Computed values

Within PBE+U, Rb<sub>3</sub>MnGe<sub>2</sub>O<sub>7</sub> (space group C2/c, monoclinic) is found to have a largest spin moment on one atom of 3.810 μB.
VPtPd<sub>12</sub>Al<sub>12</sub> (space group R-3, rhombohedral) was studied in GGA-PBE, where its largest spin moment on one atom equals 1.850 μB.
cubic CaVO3 (space group Pm-3m) (at 6 GPa) was studied in PBE+U (remark: doubtful), where its largest spin moment on one atom equals 1.093 μB.
CuZn<sub>5</sub>O<sub>6</sub> (space group P3m1, trigonal) was studied in vdW-DF-C09, where its largest spin moment on one atom equals 0.000 μB.
Within r²SCAN, NiMn (space group P4/mmm) is found to have a largest spin moment on one atom of 3.313 μB.
NaGdSSe (space group R3m) (+3% biaxial strain in the (0001) plane, other dimensions held) was studied in GGA-PBEsol, where its largest spin moment on one atom equals 6.772 μB, its energy relative to the unstrained cell equals 14.90 meV/atom and its mean in-plane stress, positive in tension equals 3.245 GPa.
Mn<sub>2</sub>Bi<sub>3</sub>O<sub>7</sub> (space group Cmc2<sub>1</sub>, orthorhombic) was studied in PBE+U, where its largest spin moment on one atom equals 4.340 μB.
Within PBE+U, LiSr<sub>2</sub>Mn<sub>3</sub>O<sub>6</sub> (space group Fmmm, orthorhombic) is found to have a largest spin moment on one atom of 3.360 μB.
Within r²SCAN, SrMn<sub>4</sub>O<sub>9</sub> (space group Pmmn, orthorhombic) is found to have a largest spin moment on one atom of 2.950 μB.
Rb<sub>2</sub>Nb<sub>4</sub>Cr<sub>2</sub>O<sub>13</sub> (space group C2/m, monoclinic) was studied in PBE+U, where its largest spin moment on one atom equals 3.710 μB.
NiAs-type manganese selenide (space group P6<sub>3</sub>/mmc, hexagonal) ((0001) plane strained biaxially by +1%) was studied in GGA-PBE, where its largest spin moment on one atom equals 3.957 μB, its energy relative to the unstrained cell equals 0.941 meV/atom and its mean in-plane stress, positive in tension equals 1.073 GPa.
In the lab, Li3SbNi2O6 (C2/m) shows an ordered moment of 1.62 μB (for Ni, at a low temperature, by neutron diffraction, on a powder). Li<sub>3</sub>SbNi<sub>2</sub>O<sub>6</sub> (space group C2/c, monoclinic) was studied in GGA-PBE, where its largest spin moment on one atom equals 1.534 μB.
Co6Zn2BN (space group P4/mmm) was studied in HSE, where its largest spin moment on one atom equals 1.568 μB.
Within PBE+U, Gd2Pd3Si5 (space group Ibam) is found to have a largest spin moment on one atom of 6.910 μB.
Measurements on unstrained ZnCr2Se4 (Fd-3m) find an ordered moment of 3 μB (for Cr, 4.2 K). spinel ZnCr<sub>2</sub>Se<sub>4</sub> (under uniaxial strain of -2.4% in the [111] direction) was studied in GGA-PBE, where its largest spin moment on one atom equals 2.837 μB, its energy relative to the unstrained cell equals 3.868 meV/atom and its uniaxial stress, positive in tension equals -2.256 GPa.
LiCr3Fe3P4 (space group P-6m2) was studied in GGA-PBE, where its largest spin moment on one atom equals 1.200 μB.
Within PBE+U, Y2Mn2O7 (space group Fd-3m) (spins ferromagnetic) is found to have a largest spin moment on one atom of 3.094 μB.
Within GGA-PBE, MnSiN<sub>2</sub> (manganese silicon nitride) (space group Pna2<sub>1</sub>, orthorhombic) ([100]–[001] shear strain: +4.5%) is found to have a largest spin moment on one atom of 3.624 μB, an energy relative to the unstrained cell of 4.869 meV/atom and a shear stress of 3.231 GPa.
VMn<sub>12</sub>Fe<sub>10</sub>B<sub>6</sub> (space group F-43m, cubic) was studied in GGA-PBE, where its largest spin moment on one atom equals 2.240 μB.
Sr<sub>11</sub>Gd<sub>3</sub>In<sub>3</sub>As<sub>12</sub> (space group R3, rhombohedral) was studied in PBE+U, where its largest spin moment on one atom equals 6.920 μB.
Within PBE+U, BaCo<sub>2</sub>HfO<sub>6</sub> (space group R-3c, rhombohedral) is found to have a largest spin moment on one atom of 2.960 μB.
As measured, NaMnO2 (C2/m) has an ordered moment of 2.92 μB (for Mn, neutron powder diffraction). monoclinic sodium manganese dioxide was studied in GGA-PBE, where its largest spin moment on one atom equals 3.515 μB.
ilmenite-type MnSnO3 (space group R-3) (+2.25% shear strain between [11-20] and [0001]) was studied in WC (remark: not the ground state), where its largest spin moment on one atom equals 4.304 μB.
Within PBE+U, LiVAs<sub>2</sub>O<sub>7</sub> (space group P2<sub>1</sub>, monoclinic) is found to have a largest spin moment on one atom of 1.890 μB.